First-principles data

rock-salt TiC (Fm-3m) (-2% uniaxial strain along [001]) was studied in PBE (remark: without LO-TO splitting), where its maximum zone-center phonon frequency (no LO-TO splitting) equals 569 cm⁻¹.
Experiment gives P3N5 (amorphous) a static permittivity of 4.4 (film, 298 K, plasma-deposited, independent of frequency). Within LDA, γ-P3N5 (-2.4% biaxial strain in the (001) plane) is found to have a static dielectric constant κ of 10.2.
InGa2P3 (I-4m2) (-2.4% uniaxial strain along [100]) was studied in rev-vdW-DF2, where its cell volume per atom equals 22.3 Å^3/atom.
Within PBE, trigonal WSi2C3 (P3m1) is found to have a cell volume per atom of 11.3 Å^3/atom.
Within WC, orthorhombic Ni4NbZrSi4 (Cmmm) is found to have a DOS near EF (about ±0.2 eV) of 0.598 states/eV per atom.
Within vdW-DF-C09, cubic HfTiW4 (F-43m) is found to have a DOS near EF (about ±0.2 eV) of 0.439 states/eV per atom.
Within WC, GaScO3 (R-3c) is found to have a frequency of the lowest Γ-point optical mode (negative values denote imaginary frequencies) of -116.4 cm⁻¹.
When Li3Sb (hexagonal, P63/mmc) is measured, the band gap is 1.0 eV (n-type photocathode). hexagonal Li3Sb (on the lattice of Li3Bi) was studied in revPBE+D3(BJ), where its calculated band gap Eg equals 0.48 eV.
A 2D sheet of BiSbTe3 (-1.5% biaxial strain in its plane) was studied in PBEsol, where its nearest-neighbor distance averaged over all atoms equals 3.013 angstrom, its distance between the outermost atomic planes equals 7.588 angstrom, its shortest center-to-vertex distance in the Bi coordination polyhedron equals 3.028 angstrom and its longest Bi–neighbour distance in the first coordination sphere equals 3.195 angstrom.
Within PBEsol, monoclinic Ge2SiN4 (Cc) (at 16 GPa) is found to have a cell volume per atom of 10.0 Å^3/atom.
Rb2V6O13 (C2/m) was studied in PBE+U, where its highest spin magnetic moment among all atomic sites equals 1.240 Bohr magnetons.
CrSeO4 (C2/c) was studied in PBEsol, where its enthalpy of formation equals -0.91 eV/atom.
Within LDA, cubic Cu2Te (Fm-3m) (remark: doubtful) is found to have a DOS near EF (about ±0.2 eV) of 0.039 states/eV per atom.
Within RPBE, SrAl2ZrO6 (Imm2) (-0.8% biaxial strain in the (001) plane) is found to have a calculated direct gap Eg,dir of 3.465 eV.
monoclinic Au3SnSb (P2/m) was studied in PBEsol, where its enthalpy of formation equals -0.05 eV/atom.
Mg5ZnO6 (C2/m) (-3% biaxial strain in the (001) plane, other dimensions held) was studied in PBE, where its strain energy per atom equals 23.45 meV/atom and its mean in-plane stress σ∥ (positive = tensile) equals -13.50 GPa.
Within r2SCAN, a 2D sheet of PtPI (+2% biaxial strain in its plane) (remark: doubtful) is found to have a VBM depth below vacuum of 4.60 eV.
Experiment gives unstrained CrPS4 (C2) a volume of 20.16 Å³/atom (diffraction). Within rev-vdW-DF2, CrPS4 (C2/m) (-0.75% biaxial strain in the (001) plane) is found to have a cell volume per atom of 19.7 Å^3/atom.
monoclinic VNbO4 (P2_1) (spins alternating (001) planes) was studied in PBE, where its cell volume per atom equals 11.2 Å^3/atom.
Within HSE06@PBE, Cd3ZnTe4 (Cm) (+3% biaxial strain in the (001) plane, other dimensions held) is found to have a calculated band gap Eg of 1.17 eV.
trigonal Lu2ScZn9 (P-3m1) was studied in PET-OMAD-S (machine-learned potential), where its enthalpy of formation equals -0.20 eV/atom.
Within PBEsol, rhombohedral RhNi (R-3m) (on the lattice of CoNi) is found to have a nearest-neighbor distance averaged over all atoms of 2.443 angstrom and an average nearest-neighbor distance at the 12-coordinate Rh site of 2.449 angstrom.
Experiment gives SiO2 (P42/mnm) an optical gap of 8.75 eV (single crystal, 290 K, optical absorption threshold). Within HSEsol, low cristobalite (SiO2) is found to have a calculated direct gap Eg,dir of 7.385 eV.
monoclinic TiV3O8 (P2/m) (+1% biaxial strain in the (001) plane) was studied in PBEsol, where its net magnetic moment μ equals 0.25 Bohr magnetons per atom.